First-principles data

1. MnNi5 in Cmmm: r²SCAN density ρ 8.78 g/cm3, decomposition energy ΔEd (compound minus competing phases) 7 meV/atom, E_coh per atom 4.53 eV/atom, N(EF) 0.63 per eV per atom
2. pyrite-type zinc diselenide in Pa-3, #205: LDA cell volume per atom 19.6 Å³ per atom
3. LaC2IO6 in C2/c, #15, (110) face: r²SCAN+rVV10 (remark: may be polar) surface energy γ 0.50 J/m^2
4. Ag2HgGeTeS3 in Cm, #8, vacant S site: the study of a defect in DD-RSH-CAM (with r²SCAN+rVV10's lattice and size correction) DD-RSH-CAM energy separation between the deepest anion vacancy level and the nearer band edge 0.07 eV, donor ionisation energy EC − ED calculated with DD-RSH-CAM 1.01 eV
5. antifluorite magnesium silicide: r²SCAN+rVV10 elongation of the crystal's equilibrium form 1, particle flatness (Wulff model) 1, average surface energy γ_avg of the Wulff particle 0.766 J/m^2, 5 nm particle formation energy -0.057 eV/atom, sphericity of the Wulff shape 0.85
6. Na2ZnBr4 in Pnma, (100) surface: DD-RSH-CAM, as a correction to r²SCAN+rVV10 IP (DD-RSH-CAM) 9.38 eV, electron affinity χ calculated with DD-RSH-CAM 2.23 eV
7. Mg3HfCu8 in P3m1, #156: revTPSS density ρ 7.55 g/cm3, N(EF) 0.53 per eV per atom
8. Sc2Tc3Si4 in P21/c, #14, (010) face: r²SCAN surface energy γ 2.18 J/m^2
9. Cd5Te4S in R3m, #160: HSE06 calculated band-gap energy 1.13 eV
10. Cd4Se3S in Pmn21: HSE06+D3 magnetization M 0.00 Bohr magnetons per atom
11. potassium thiotellurite in P21/c, #14, (023) face: r²SCAN+rVV10 surface energy γ 0.25 J/m^2
12. Sr2CdAs2 in Cmc21, #36: r²SCAN density ρ 5.01 g/cm3, decomposition energy ΔEd (compound minus competing phases) -77 meV/atom, E_coh per atom 3.23 eV/atom
13. CsAuTe in Pmma: HSE06 calculated band-gap energy 1.78 eV
14. MgTiAu2 in Fm-3m, #225, (110) face: RPBE ΔE_C (RPBE) 2.27 eV
15. Na2Sn(SeO4)2 in R-3m, #166, (0001) face, atoms: as cut: r²SCAN E_vac − E_VBM (semilocal DFT) 3.99 eV, semilocal electron affinity χ = E_vac − EC 0.89 eV
16. Ca3MoO6 in R-3, #148: r²SCAN (on a learned potential's structures, which DFT didn't relax again where its forces were small, with any size correction from that potential's own relaxations) migration energy Em of H_i along the easiest route 0.978 eV
17. chalcopyrite silver aluminum selenide: HSE06 cell volume per atom 24.8 Å³ per atom; vs experimental value: volume = 23.83 Å³/atom (diffraction)
18. Nd4GeSe3 in I4/mmm: r²SCAN+rVV10 density ρ 6.87 g/cm3, decomposition energy ΔEd (compound minus competing phases) -6 meV/atom, N(EF) 0.34 per eV per atom
19. Sc4As2O in I4/mmm, #139, (001) face: r²SCAN molecular NH3 adsorption energy (DFT, r2SCAN) -1.09 eV
20. K2WO4 in Pnma: HSE06 calculated direct gap Eg^dir 6.22 eV
21. ScHf3N4 in Pm-3m, #221, Br interstitial: r²SCAN (remark: with one N atom pushed out of its site, with the framework broken) interstitial bromine binding energy -9.65 eV
22. olivine-type Ca2SiSe4, gap: HSE06, wavelength: 589, thickness: 500: r²SCAN with independent particles and HSE06's gap, where absorption reaches 1 per μm (remark: 0.37 eV above the gap) photon energy at which the absorption coefficient reaches 1 μm⁻¹ 3.82 eV
23. TiMo2C2 in C2/c: r²SCAN+rVV10 modulus of elasticity in shear 158 GPa, Young's modulus 390 GPa
24. CuAlSnSe4 in I-4: HSE06 calculated direct gap Eg^dir 1.63 eV, calculated band gap with SOC 1.56 eV; vs experimental value: CuAlSnSe4 (tetragonal): band gap = 1.9 eV